DFT results

SnSi2O6 (space group C222) by DFT-r2SCAN -> electron band mass 0.62 mₑ
Mn₃Ni₄Pt (space group I4/mmm, tetragonal) by PBEsol+DMFT -> theoretical Eg 0.0 eV
Fe₄HfPt (space group F-43m, cubic), parallel magnetic moments by DFT-r2SCAN -> DOS near EF (about ±0.2 eV) 0.795 states/eV per atom, spin polarization near the Fermi level -61.13 %, largest local spin magnetic moment μ_spin 2.592 Bohr magnetons
C2H6Cd (space group P21/c), on the lattice of C2H6Zn by rVV10 (remark: doubtful) -> orientationally averaged effective hole mass (harmonic average) 1.978 mₑ
InAl11O17 (space group P63/mmc), +2% biaxial strain in the (10-10) plane by DFT-PBEsol -> min. optical phonon freq. at Γ (imag. as negative) 32.96 cm⁻¹, mean clamped-ion dielectric constant 3.272, direction-averaged n(0) 1.809
AsGa₅N₅Sb (space group P3m1, trigonal) by DFT (LDA) -> theoretical Eg 0.0 eV
double perovskite La₂LiO₆Ru, -1% uniaxial deformation along [100] by DFT-r2SCAN -> lattice parameter along the a axis 5.490 Å, unit-cell edge length b 5.674 Å, lattice parameter c 9.572 Å, density 6.539 g/cm³, avg. NN distance rNN 2.056 Å, shortest bond length from Ru to its first coordination sphere 1.952 Å; vs lab value: La2LiO6Ru (P21/c): a = 5.556, b = 5.598 Å (powder, 300 K, neutron diffraction, on the paper's own axes)
Mg4Zn3O7 (space group R-3m), at 8 GPa by MACE-MPA-0 (machine-learned potential) -> atomic volume 9 A^3/atom